{"formula": "rhombohedral Lu5C", "sg": "R-3m", "case": "keeping the Sc5C lattice", "xc": "PBEsol", "remark": "without LO-TO splitting", "top zone-centre optical mode [cm-1]": 477}
{"formula": "Ni2In2SnSb", "sg": "P-4m2", "xc": "HSE06", "calculated band gap Eg [eV]": 0.00}
{"formula": "trigonal Cu3Zn2Sb", "sg": "P-3m1", "xc": "PBEsol", "calculated band gap Eg [eV]": 0.00}
{"formula": "orthorhombic Sc3Hf2AlRh6", "sg": "Immm", "case": "-3.6% isotropic strain within the (010) plane", "xc": "HSE06", "cell volume per atom [Å³ per atom]": 16.1}
{"formula": "tetragonal In7PSb6", "sg": "I-4m2", "xc": "SOGGA11", "cell volume per atom [Å³ per atom]": 34.4}
{"formula": "tetragonal Ga2GeTe", "sg": "I-42d", "case": "+3% isotropic strain within the (001) plane", "xc": "r2SCAN", "strain-induced change in total energy [meV/atom]": 12.55, "mean biaxial stress (tension positive) [GPa]": 2.421}
{"formula": "tetragonal Sn5C3", "sg": "I-42m", "xc": "SCAN+rVV10", "calculated band gap Eg [eV]": 0.00}
{"formula": "tetragonal Ti3GaN", "sg": "P4/mbm", "xc": "r2SCAN", "C33 [GPa]": 229.0, "C44 [GPa]": 44.39, "ν (Hill average)": 0.335, "polycrystalline P-wave velocity [km/s]": 6.885, "polycrystalline transverse sound velocity [km/s]": 3.433, "elastic Debye temperature θD [K]": 479.7}
{"formula": "Cu3Zn2Al", "sg": "Cmmm", "case": "on the lattice of Au3Zn2Al", "xc": "PBEsol", "remark": "without LO-TO splitting", "top zone-centre optical mode [cm-1]": 193}
{"formula": "V4GePN2", "sg": "P-6m2", "xc": "PET-OMat-S (machine-learned potential)", "B0 [GPa]": 188}
{"formula": "wolframite-type GaNbO4", "xc": "PBEsol", "remark": "without LO-TO splitting", "top zone-centre optical mode [cm-1]": 806}
{"formula": "trigonal Al2B6N5P3", "sg": "P3m1", "xc": "HSE06", "calculated lowest direct bandgap [eV]": 1.801, "hole effective mass (harmonic mean over directions) [m_0]": 0.358}
{"formula": "orthorhombic Fe2Pd4CuPt", "sg": "Cmmm", "case": "pressure: 8 GPa", "xc": "MACE-MPA-0 (machine-learned potential)", "wavenumber of the lowest-lying optical phonon at the Brillouin zone centre (negative if imaginary) [cm-1]": 52.05}
{"formula": "tetragonal NbHfCN", "sg": "I-4m2", "xc": "MACE-MPA-0 (machine-learned potential)", "cell volume per atom [Å³ per atom]": 11.6}
{"formula": "Ti6RuTe2", "sg": "P-62m", "xc": "HSE06", "calculated band gap Eg [eV]": 0.00}
{"formula": "tetragonal CaPdGa6", "sg": "P4/mmm", "xc": "LDA", "cell volume per atom [Å³ per atom]": 17.9}
{"formula": "monoclinic Sr3Ca3Pt3Ag2Au", "sg": "C2", "case": "+1.2% isotropic strain within the (100) plane", "xc": "r2SCAN", "remark": "without LO-TO splitting", "top zone-centre optical mode [cm-1]": 178}
{"formula": "CsRbLi2Hg2Se4", "sg": "Cmm2", "xc": "PET-MAD-S 1.6 (machine-learned potential)", "arithmetic mean of the Voigt and Reuss shear moduli [GPa]": 9.07, "Young's modulus E in the Hill approximation [GPa]": 23.33, "ν (Hill average)": 0.286, "polycrystalline P-wave velocity [km/s]": 2.397, "polycrystalline transverse sound velocity [km/s]": 1.313, "elastic Debye temperature θD [K]": 140.3}
{"formula": "monoclinic ordered SnS1.25Se0.75", "sg": "Pm", "xc": "r2SCAN+D3(BJ)", "wavenumber of the lowest-lying optical phonon at the Brillouin zone centre (negative if imaginary) [cm-1]": 24.30}
{"formula": "cubic ZrCu2In", "sg": "Fm-3m", "case": "pressure: 2 GPa", "xc": "PBEsol", "lattice parameter along the a axis [Å]": 6.315, "theoretical density [g/cm^3]": 8.785, "mean nearest-neighbour distance [Å]": 2.735, "minimum first-shell distance around Zr [Å]": 2.735, "longest Zr–X distance (X = first-shell neighbor) [Å]": 2.735, "volumetric strain [%]": -1.450, "experiment": "ZrCu2In (Fm-3m) at ambient pressure: a = 6.338 Å"}
{"formula": "monoclinic BiSBr", "sg": "P21/m", "case": "(100) plane strained biaxially by +1.6%, remaining dimensions unchanged", "xc": "GW (G0W0@PBE)", "calculated lowest direct bandgap [eV]": 2.715, "experiment": "BiSBr (Pnma): smallest direct gap = 2.03 eV (film, photothermal deflection spectroscopy)"}
{"formula": "LiLuZn", "sg": "P-62m", "xc": "r2SCAN", "cell volume per atom [Å³ per atom]": 19.9}
{"formula": "Ti5HfCN5", "sg": "P3m1", "xc": "HSE03", "mean density of states in a window of roughly ±0.4 eV centred on EF [states/eV per atom]": 0.306}
{"formula": "delta-Al3Ni2", "case": "-3% uniaxial strain parallel to [11-20]", "xc": "r2SCAN", "mean density of states in a window of roughly ±0.2 eV centred on EF [states/eV per atom]": 0.235, "strain-induced change in total energy [meV/atom]": 8.998, "applied uniaxial stress (σ > 0 for tension) [GPa]": -7.098}
{"formula": "Pb2Ge3", "sg": "C2/m", "xc": "PBEsol", "wavenumber of the lowest-lying optical phonon at the Brillouin zone centre (negative if imaginary) [cm-1]": 27.32}
{"formula": "powellite (CaMoO4)", "case": "+2% isotropic strain within the (110) plane", "xc": "PBEsol", "cell volume per atom [Å³ per atom]": 13.1, "experiment": "unstrained CaMoO4 (I41/a): volume = 12.98 Å³/atom (diffraction)"}
{"formula": "trigonal YScCu2Ga2", "sg": "P-3m1", "case": "pressure: 6 GPa", "xc": "r2SCAN", "volumetric strain [%]": -5.518}
{"formula": "monoclinic ordered Hf2In0.5Ga0.5", "sg": "C2/m", "xc": "HSE06", "formation energy per atom [eV per atom]": -0.28}
{"formula": "WMoRuPt", "sg": "Pmmm", "case": "on the lattice of NbMoRuPt", "xc": "r2SCAN", "intrinsic resistivity at 300 K [μΩ·cm]": 15.4}
{"formula": "LaMg2Si2", "sg": "I4/mmm", "xc": "HSE06", "calculated band gap Eg [eV]": 0.00}
{"formula": "monoclinic ordered Ba0.5Sr1.5PtI", "sg": "Pm", "xc": "OFR2", "mean density of states in a window of roughly ±0.4 eV centred on EF [states/eV per atom]": 0.435}
{"formula": "CdI2-type VI2", "sg": "P-3m1", "case": "+3% uniaxial strain parallel to [1-100]", "xc": "HSE06+D3", "cell volume per atom [Å³ per atom]": 33.9}